DFT results

- ordered Mg<sub>0.25</sub>Zn<sub>0.75</sub>Te [#8]: PBE+D3 average electron effective mass 0.10 m₀
- hexagonal diamond Si [P63/mmc]: GFN1-xTB (tight binding) C<sub>44</sub> 34.58 GPa, Voigt-Reuss-Hill Poisson ratio ν<sub>VRH</sub> 0.271, empirically estimated Vickers hardness 6.753 GPa, speed of sound (longitudinal, polycrystalline) 8.204 km/s, S-wave velocity of the polycrystalline material 4.596 km/s, elastic Debye temperature θ<sub>D</sub> 543.3 K; vs measured: Si (Fd-3m): Vickers hardness = 12 GPa, longitudinal speed of sound = 8.43 km/s (approximate, anisotropic), transverse speed of sound = 5.35 km/s (298 K, isotropic average from elastic moduli); Si (cubic, Fd-3m): Poisson's ratio = 0.28; Si (phase not stated): Debye temperature = 625 K (100 to 300 K, calorimetric, chosen to fit specific heat at 100-300 K)
- yttrium scandium nitride YSc<sub>2</sub>N<sub>3</sub> [#164]: PET-MAD-S 1.6+D3(BJ) (machine-learned potential) C<sub>44</sub> 154.1 GPa, Voigt-Reuss-Hill Poisson ratio ν<sub>VRH</sub> 0.169, speed of sound (longitudinal, polycrystalline) 8.671 km/s, S-wave velocity of the polycrystalline material 5.471 km/s, elastic Debye temperature θ<sub>D</sub> 778.0 K
- Y2HfNbO7 (yttrium hafnium niobium oxide) [Cm]: PBE DOS near E<sub>F</sub> (about ±0.4 eV) 0.150 states/eV per atom
- platinum tin silicide Pt<sub>5</sub>SnSi [#123]: PBEsol (remark: doubtful: it includes the strain energy of another functional's geometry) E<sub>form</sub> -0.50 eV atom⁻¹
- intermetallic TiMnFe<sub>4</sub> [#187]: MACE-MPA-0 (machine-learned potential) G<sub>H</sub> 81.26 GPa, Hill-averaged Young's modulus 198.4 GPa, C<sub>11</sub> 237.8 GPa, C<sub>12</sub> 73.22 GPa, C<sub>13</sub> 51.62 GPa, C<sub>33</sub> 238.4 GPa
- intermetallic TmAu [#221], in the TmHg lattice: PBE+D3+U net magnetization 0.71 μB/atom
- Cd2SSe [P4/mmm], +1.6% uniaxial strain along [001], other dimensions held: PBEsol+SOC lowest Γ-point phonon frequency excluding acoustic modes (imaginary reported as negative) 38.40 1/cm
- Ge2SeTe, sheet: LDA ionization potential 4.48 eV
- Ge<sub>3</sub>Si<sub>2</sub>Sn [#44], -2.4% (001) biaxial strain: PBE lowest Γ-point phonon frequency excluding acoustic modes (imaginary reported as negative) 59.96 1/cm
- w-BN [#186], +0.5% (10-10) biaxial strain: PBEsol cell volume per atom 5.9 Å³/atom; vs measured: unstrained BN (F-43m): volume = 5.91 Å³/atom (diffraction)
- scandium titanium carbide ScTi<sub>3</sub>C<sub>4</sub> [#65], +3% (010) biaxial strain: PBE cell volume per atom 11.3 Å³/atom
- cubic spinel In<sub>2</sub>O<sub>4</sub>Zn: r2SCAN Voigt-Reuss-Hill Poisson ratio ν<sub>VRH</sub> 0.320, speed of sound (longitudinal, polycrystalline) 6.017 km/s, S-wave velocity of the polycrystalline material 3.098 km/s, elastic Debye temperature θ<sub>D</sub> 442.6 K
- ordered Mg<sub>0.375</sub>Zn<sub>0.625</sub>O [#6]: MACE-MPA-0 (machine-learned potential) cell volume per atom 12.3 Å³/atom
- potassium thallium iodide KTlI<sub>2</sub> [#164]: PBEsol orientationally averaged effective hole mass (harmonic average) 1.099 m₀, G<sub>H</sub> 5.65 GPa, Hill-averaged Young's modulus 15.02 GPa, C<sub>11</sub> 18.29 GPa, C<sub>12</sub> 12.31 GPa
- potassium niobium oxide K<sub>3</sub>NbO<sub>8</sub> [#121], -2% (110) biaxial strain: PBEsol strain energy E<sub>s</sub> 2.644 meV per atom, average in-plane stress (tensile positive) -1.223 GPa
- intermetallic PtFeCo [#107]: PBE E<sub>form</sub> -0.08 eV atom⁻¹
- tantalum vanadium oxide Ta<sub>3</sub>VO<sub>10</sub> [#6], pressure: 9 GPa: LDA maximum first-shell Ta–neighbour separation r<sub>max</sub> 2.222 angstrom, volume change -7.736 %
- ordered AlSb<sub>0.25</sub>As<sub>0.5</sub>P<sub>0.25</sub> [#111]: LDA calculated direct gap E<sub>g</sub>,dir 0.634 eV
- GeMoSi [#43]: BLYP (remark: doubtful: it includes the strain energy of another functional's geometry) E<sub>form</sub> 0.16 eV atom⁻¹
- cobalt nickel silicide CoNi<sub>2</sub>Si<sub>6</sub> [#164], +1.5% (0001) biaxial strain: PBE unit cell dimension a 3.878 angstrom, lattice constant c 9.269 angstrom, calculated density 4.744 g cm⁻³, average nearest-neighbor distance ⟨d<sub>NN</sub>⟩ 2.325 angstrom, minimum first-shell coordination distance d<sub>min</sub> of Co 2.284 angstrom, maximum first-shell Co–neighbour separation r<sub>max</sub> 2.349 angstrom
- TiO2-II [Pbcn], -3% uniaxial strain along [010]: GFN1-xTB (tight binding) orientationally averaged effective hole mass (harmonic average) 0.988 m₀, strain energy E<sub>s</sub> 4.950 meV per atom, σ<sub>uniaxial</sub> (tensile > 0) -5.860 GPa; vs measured: unstrained TiO2 (anatase, I41/amd): hole mass = 0.8 m_e (298 K)
- Ti4GeSi7 [C2], +3% uniaxial strain along [001], other dimensions held: PBEsol DOS near E<sub>F</sub> (about ±0.4 eV) 0.385 states/eV per atom, strain energy E<sub>s</sub> 15.03 meV per atom, σ<sub>uniaxial</sub> (tensile > 0) 11.15 GPa
- ScInN2 [R-3m], +2% biaxial strain in the (0001) plane, other dimensions held: PBE (remark: doubtful) strain energy E<sub>s</sub> 13.08 meV per atom